Calculated properties

InGaAlP3 in P3m1 (ordered, space group P3m1, 17% unlike pairs) was studied in DFT-PBE, where its density ρ equals 3.722 g cm⁻³, its mean nearest-neighbour (NN) spacing equals 2.414 Å, its a equals 3.997 Å and its c-axis length equals 39.28 Å.
Within DFT-PBE, Fe2RuPd in P4/mmm (remark: not the ground state) is found to have a density ρ of 10.06 g cm⁻³, a mean nearest-neighbour (NN) spacing of 2.619 Å, an a of 2.666 Å, a c-axis length of 7.414 Å and a mean bond length between the Ru site and its 12 nearest neighbours of 2.624 Å.
When PbSnO3 (phase not stated) is measured, the density is 8.1 g/cm³. cubic perovskite PbSnO3 in Pm-3m was studied in DFT-PBEsol, where its density ρ equals 9.173 g cm⁻³, its mean nearest-neighbour (NN) spacing equals 2.206 Å, its a equals 4.075 Å and its mean bond length between the Pb site and its 12 nearest neighbours equals 2.882 Å.
Ga3PSb2 in Imm2 was studied in DFT-PBE, where its density ρ equals 5.028 g cm⁻³, its mean nearest-neighbour (NN) spacing equals 2.493 Å, its a equals 4.225 Å, its lattice parameter b equals 12.67 Å, its c-axis length equals 5.968 Å and its mean bond length between the P site and its 4 nearest neighbours equals 2.434 Å.
Nb2ZrN3 in P-3m1 was studied in DFT-PBE, where its density ρ equals 7.974 g cm⁻³, its mean nearest-neighbour (NN) spacing equals 2.218 Å, its a equals 3.037 Å and its mean bond length between the Nb site and its 6 nearest neighbours equals 2.220 Å.
Within DFT-PBEsol, Hf6MoGa2 in P-62m is found to have a density ρ of 12.44 g cm⁻³, a mean nearest-neighbour (NN) spacing of 2.775 Å, an a of 7.515 Å, a c-axis length of 3.566 Å and a mean bond length between the Mo site and its 6 nearest neighbours of 2.656 Å.
Within DFT-PBEsol, NbSi5C6 in P3m1 is found to have a density ρ of 3.865 g cm⁻³, a mean nearest-neighbour (NN) spacing of 1.907 Å, an a of 3.112 Å, a c-axis length of 15.65 Å and a mean bond length between the Nb site and its 4 nearest neighbours of 2.064 Å.
When unstrained K2SnBr6 (phase not stated) is measured, the density is 3.783 g/cm³. cubic K2SnBr6 in Fm-3m (-0.5% biaxial strain in the (110) plane) was studied in DFT-PBE, where its density ρ equals 3.535 g cm⁻³, its mean nearest-neighbour (NN) spacing equals 2.905 Å, its min. Sn–1NN distance equals 2.643 Å, its distance from Sn to its farthest first-shell neighbor equals 2.645 Å and its perpendicular strain ε_⊥ along the (110) normal equals 0.401 %.
Within DFT-PBEsol, Sn5Pb7Si4 in P3m1 is found to have a density ρ of 6.807 g cm⁻³, a mean nearest-neighbour (NN) spacing of 2.724 Å, an a of 4.479 Å, a c-axis length of 30.27 Å and a mean bond length between the Pb site and its 4 nearest neighbours of 2.849 Å.
InAlO3 in I4/mcm was studied in DFT-PBE, where its density ρ equals 6.139 g cm⁻³, its mean nearest-neighbour (NN) spacing equals 1.957 Å, its a equals 5.332 Å, its c-axis length equals 7.222 Å and its mean bond length between the In site and its 8 nearest neighbours equals 2.450 Å.
Within DFT (r2SCAN), CdHgS2 in P4/mmm is found to have a density ρ of 7.542 g cm⁻³, a mean nearest-neighbour (NN) spacing of 2.746 Å, an a of 3.884 Å, a c-axis length of 5.505 Å and a mean bond length between the S site and its 6 nearest neighbours of 2.748 Å.
In4AlP4As in Cm was studied in DFT-PBE, where its density ρ equals 4.415 g cm⁻³, its mean nearest-neighbour (NN) spacing equals 2.511 Å, its a equals 21.72 Å, its lattice parameter b equals 4.173 Å, its c-axis length equals 5.906 Å and its conventional unit-cell parameter β equals 105.7 deg.
C15 Laves phase BaPd2 (biaxially strained by +1.6% in the (001) plane) was studied in DFT (r2SCAN), where its density ρ equals 8.925 g cm⁻³, its mean nearest-neighbour (NN) spacing equals 2.979 Å, its min. Ba–1NN distance equals 3.278 Å, its distance from Ba to its farthest first-shell neighbor equals 3.486 Å and its perpendicular strain ε_⊥ along the (001) normal equals -2.044 %.
Ta6AlSiC4 in P-6m2 was studied in DFT-PBEsol, where its density ρ equals 12.77 g cm⁻³, its mean nearest-neighbour (NN) spacing equals 2.280 Å, its a equals 3.098 Å, its c-axis length equals 18.60 Å and its Ta-site bond distance averaged over the first neighbor shell equals 2.196 Å.
γ′-Fe4C in Pm-3m was studied in DFT-PBE, where its density ρ equals 7.353 g cm⁻³, its mean nearest-neighbour (NN) spacing equals 2.036 Å, its a equals 3.760 Å and its Fe-site bond distance averaged over the first neighbor shell equals 2.399 Å.
Within DFT-PBE, C2GeSi5 in Cm is found to have a density ρ of 3.179 g cm⁻³, a mean nearest-neighbour (NN) spacing of 1.933 Å, an a of 7.129 Å, a lattice parameter b of 7.081 Å, a c-axis length of 4.907 Å and a conventional unit-cell parameter β of 91.52 deg.
Experiment gives BaCo2As2 (I4/mmm) a = 3.952, c = 12.646 Å (single crystal, 295 K, single-crystal X-ray diffraction). ThCr2Si2-type BaCo2As2 was studied in DFT (r2SCAN), where its density ρ equals 6.840 g cm⁻³, its mean nearest-neighbour (NN) spacing equals 2.529 Å, its a equals 3.979 Å, its c-axis length equals 12.42 Å and its mean bond length between the Ba site and its 20 nearest neighbours equals 3.637 Å.
MoIr in P-3m1 was studied in DFT (r2SCAN), where its density ρ equals 15.84 g cm⁻³, its mean nearest-neighbour (NN) spacing equals 2.708 Å, its a equals 2.746 Å, its c-axis length equals 18.50 Å and its mean bond length between the Ir site and its 12 nearest neighbours equals 2.738 Å.
Within DFT-PBE, Sc2In3BN6 in Cm is found to have a density ρ of 5.675 g cm⁻³, a mean nearest-neighbour (NN) spacing of 1.987 Å, an a of 17.17 Å, a lattice parameter b of 3.101 Å, a c-axis length of 6.072 Å and a conventional unit-cell parameter β of 106.7 deg.
In4As3Sb in Amm2 was studied in DFT-PBEsol, where its density ρ equals 5.608 g cm⁻³, its mean nearest-neighbour (NN) spacing equals 2.660 Å, its a equals 4.384 Å, its lattice parameter b equals 8.778 Å, its c-axis length equals 12.40 Å and its mean bond length between the In site and its 4 nearest neighbours equals 2.687 Å.
TeMoO6 in P4/mmm was studied in DFT-PBEsol, where its density ρ equals 4.884 g cm⁻³, its mean nearest-neighbour (NN) spacing equals 1.890 Å, its a equals 3.788 Å, its c-axis length equals 7.570 Å and its mean bond length between the Te site and its 6 nearest neighbours equals 1.897 Å.
Within DFT-PBEsol, Sn5Si2C3 in Cm is found to have a density ρ of 5.892 g cm⁻³, a mean nearest-neighbour (NN) spacing of 2.148 Å, an a of 23.20 Å, a lattice parameter b of 2.807 Å, a c-axis length of 6.053 Å and a conventional unit-cell parameter β of 101.3 deg.
Within DFT-PBEsol, TiMoRu6 in P-6m2 is found to have a density ρ of 11.30 g cm⁻³, a mean nearest-neighbour (NN) spacing of 2.655 Å, an a of 5.450 Å, a c-axis length of 4.287 Å and a mean bond length between the Ti site and its 12 nearest neighbours of 2.687 Å.
Within DFT (r2SCAN), K2PbSnH6 in P4/mmm is found to have a density ρ of 3.983 g cm⁻³, a mean nearest-neighbour (NN) spacing of 2.348 Å, an a of 4.421 Å, a c-axis length of 8.748 Å and a mean bond length between the H site and its 2 nearest neighbours of 2.203 Å.
AlInN2 in P3m1 was studied in PBE+D3(BJ), where its density ρ equals 6.590 g cm⁻³, its mean nearest-neighbour (NN) spacing equals 2.161 Å, its a equals 3.048 Å, its c-axis length equals 15.96 Å and its mean bond length between the In site and its 3 nearest neighbours equals 2.295 Å.
CuC5As3H4S in P21 (at 4 GPa) was studied in PBE+D3(BJ), where its density ρ equals 3.878 g cm⁻³, its mean nearest-neighbour (NN) spacing equals 1.415 Å and its As-site bond distance averaged over the first neighbor shell equals 2.090 Å.
Experiment gives NaFe2As2 (I4/mmm) a = 3.809, c = 12.441 Å (ThCr2Si2 type, metastable). Within DFT-PBE, NaFe2As2 in I4/mmm (remark: doubtful) is found to have a density ρ of 5.286 g cm⁻³, a mean nearest-neighbour (NN) spacing of 2.538 Å, an a of 3.638 Å, a c-axis length of 13.51 Å and a mean bond length between the Na site and its 20 nearest neighbours of 3.527 Å.
In experiments on HfSi2 (Cmcm), the density is 8.03 g/cm³ (theoretical density). Within DFT-PBEsol, HfSi2 in Fm-3m is found to have a density ρ of 6.576 g cm⁻³, a mean nearest-neighbour (NN) spacing of 2.680 Å, an a of 6.189 Å and a shortest interatomic distance involving Hf of 2.680 Å.
Within DFT-PBEsol, HfNbCN in P4/mmm is found to have a density ρ of 11.02 g cm⁻³, a mean nearest-neighbour (NN) spacing of 2.230 Å, an a of 3.153 Å, a c-axis length of 4.506 Å and a mean bond length between the Hf site and its 6 nearest neighbours of 2.237 Å.
Ba2ZrPbO6 in P4/mmm was studied in DFT-PBEsol, where its density ρ equals 7.345 g cm⁻³, its mean nearest-neighbour (NN) spacing equals 2.266 Å, its a equals 5.970 Å, its c-axis length equals 4.244 Å and its mean bond length between the Zr site and its 6 nearest neighbours equals 2.084 Å.
Within DFT (r2SCAN), Cu3PS4 in P21 is found to have a density ρ of 4.082 g cm⁻³, a mean nearest-neighbour (NN) spacing of 2.144 Å, an a of 6.246 Å, a lattice parameter b of 6.413 Å, a c-axis length of 7.105 Å and a conventional unit-cell parameter β of 90.01 deg.
AgCuRu2 in Pmmm was studied in DFT-PBEsol, where its density ρ equals 11.19 g cm⁻³, its mean nearest-neighbour (NN) spacing equals 2.460 Å, its a equals 2.619 Å, its lattice parameter b equals 4.113 Å, its c-axis length equals 5.146 Å and its mean bond length between the Ru site and its 11 nearest neighbours equals 2.695 Å.